According to PBEsol, scheelite-type RbTcO4 [I41/a] has a cell volume per atom of 18 Å³ per atom. As measured, RbTcO4 (I41/a) has a volume of 18.70 Å³/atom (diffraction).